First-principles data

| Compound | Space group | System | observed | Functional | Remark | Cell volume per atom [Å3/atom] |
|---|---|---|---|---|---|---|
| Al5AgSe8 | F-43m, no. 216 | - | - | HSE06 hybrid DFT | - | 21.8 |
| Ti2PtNiGe2 | R3m, no. 160 | -2% uniaxial strain parallel to [0001] | - | r2SCAN meta-GGA | - | 16.1 |
| AgTlTe | Pnma, no. 62 | - | volume = 27.44 Å³/atom (diffraction) | r2SCAN meta-GGA | - | 28.5 |
| L12 TaIr3 | Pm-3m, no. 221 | - | volume = 14.70 Å³/atom (diffraction) | vdW-DF-cx | - | 14.7 |
| NbCo2Zn | Fm-3m, no. 225 | ε_biax = +2.4% in the (001) plane | - | HSE06 hybrid DFT | doubtful | 14.3 |
| TaAl2 | Cmmm, no. 65 | - | - | LAK | - | 16.2 |
| Ba2CuO3 | Immm, no. 71 | - | - | DFT (PBEsol) | - | 16.6 |
| RbAsCl3F | P1, no. 1 | - | - | r2SCAN meta-GGA | - | 29.9 |
| Rh2Ni2Mg3In | Fmmm, no. 69 | ε_biax = +3% in the (100) plane | - | optB88-vdW | - | 15.6 |
| Sr3Al2As3P | C2 | +1.2% uniaxial strain along [100] | - | HSE06 hybrid DFT | - | 26.6 |
| BaAuSi3 | I4mm | - | - | WC | - | 20.3 |
| wurtzite MgS | P6_3mc, no. 186 | - | MgS (Fm-3m): volume = 17.61 Å³/atom (diffraction) | r2SCAN meta-GGA | - | 22.6 |